First-principles data

MnCo (space group Pm-3m) | GGA-PBE | elastic Debye temperature 521.7 K
cubic tungsten(VI) oxide | r²SCAN | elastic Debye temperature 610.4 K [experiment: WO3 (phase not stated): Debye temperature 380 K (1 to 55 K, calorimetric, heat capacity)]
Sn7Si5 (space group Cm) | SevenNet-0 (machine-learned potential) | elastic Debye temperature 185.4 K
rhombohedral CuCNSe (space group R3m) | GGA-PBEsol | elastic Debye temperature 253.3 K
orthorhombic ordered Ga0.5Al0.5Sb (space group Pmn2_1) | MACE-MPA-0+D3(BJ) (machine-learned potential) | elastic Debye temperature 249.8 K
monoclinic ordered PbSi0.5Ge1.5 (space group Cm) | GGA-PBE | elastic Debye temperature 216.7 K
orthorhombic CdHgZnTe3 (space group Imm2) | GGA-PBEsol | elastic Debye temperature 166.5 K
orthorhombic ordered In0.75Al0.25As (space group Pmm2) | PET-OMAD-S+D3(BJ) (machine-learned potential) | elastic Debye temperature 250.4 K
In5PAs4 (space group R3m) | SevenNet-0+D3(BJ) (machine-learned potential) | elastic Debye temperature 214.9 K
orthorhombic AlGa2Sb3 (space group Imm2), at 8 GPa | r²SCAN | elastic Debye temperature 281.4 K
tetragonal ordered Hf0.5Zr0.5N (space group P4/mmm) | GGA-PBE | elastic Debye temperature 556.7 K
HgTe (space group P3221) | GGA-PBEsol | elastic Debye temperature 138.5 K [experiment: HgTe (cubic, F-43m): Debye temperature 143 K]
monoclinic ZnSiN2 (zinc silicon nitride) (space group P2_1/c) | PET-MAD-S 1.6 (machine-learned potential) | elastic Debye temperature 667.6 K
zinc-blende CdTe (space group F-43m) | GGA-PBEsol | elastic Debye temperature 160.3 K [experiment: Debye temperature 163 K (sphalerite, 0 K)]
orthorhombic In3PAs2 (space group Imm2) | LDA (remark: doubtful) | elastic Debye temperature 250.2 K
trigonal YScGaN3 (space group P3m1) | r²SCAN | elastic Debye temperature 553.5 K
rhombohedral Mg4Zn3O7 (space group R3m) | MACE-MPA-0 (machine-learned potential) | elastic Debye temperature 633.5 K
CdZnW2O8 (space group P2) | GGA-PBEsol | elastic Debye temperature 340.8 K
CdZnAs4 (space group F222) | r²SCAN | elastic Debye temperature 252.3 K
hexagonal close-packed aluminum | r2SCAN+D3(BJ) | elastic Debye temperature 457.5 K [experiment: Al (Fm-3m): Debye temperature 385 K (calorimetric)]
Ge3Si (space group P-4m2) | GGA-PBEsol | elastic Debye temperature 396.0 K
Rb2O6IBr (space group Cm) | GGA-PBEsol | elastic Debye temperature 236.6 K
delta′-niobium mononitride | r²SCAN | elastic Debye temperature 758.1 K [experiment: NbN (hexagonal epsilon-NbN, P63/mmc): Debye temperature 738 K (ceramic, 300 K, from elastic constants, ultrasonic interferometry)]
tetragonal RbInS2 (space group I4/mcm) | GGA-PBEsol | elastic Debye temperature 206.3 K
monoclinic Ga2AlPAs2 (space group Pm) | MACE-MPA-0 (machine-learned potential) | elastic Debye temperature 352.3 K
trigonal CaMg2Bi2 (space group P-3m1) | RPBE | elastic Debye temperature 210.6 K
8H-silicon carbide, relaxed from P63mc | r²SCAN | elastic Debye temperature 1196 K [experiment: SiC (phase not stated): Debye temperature 1150 K (300 K)]
trigonal ordered Sc0.25Ga0.25Al0.5N (space group P3m1) | GGA-PBE | elastic Debye temperature 637.9 K
cubic ScPd2In (space group Fm-3m), at the lattice parameters of ScAg2In | GGA-PBE | elastic Debye temperature 231.3 K
tetragonal WP (tungsten phosphide) (space group I4_1md), at the lattice parameters of TaP | GGA-PBEsol | elastic Debye temperature 394.0 K [experiment: unstrained WP (Pnma): Debye temperature 472 K (single crystal, calorimetric, low-temperature specific heat)]
GeSi5 (space group P3m1) | r²SCAN | elastic Debye temperature 580.7 K
cubic MnS (manganese(II) sulfide) (space group Fm-3m) | GGA-PBEsol (remark: not the ground state) | elastic Debye temperature 414.5 K [experiment: Debye temperature 299 K (NaCl type, 298 K, diffraction, X-ray Debye-Waller factors)]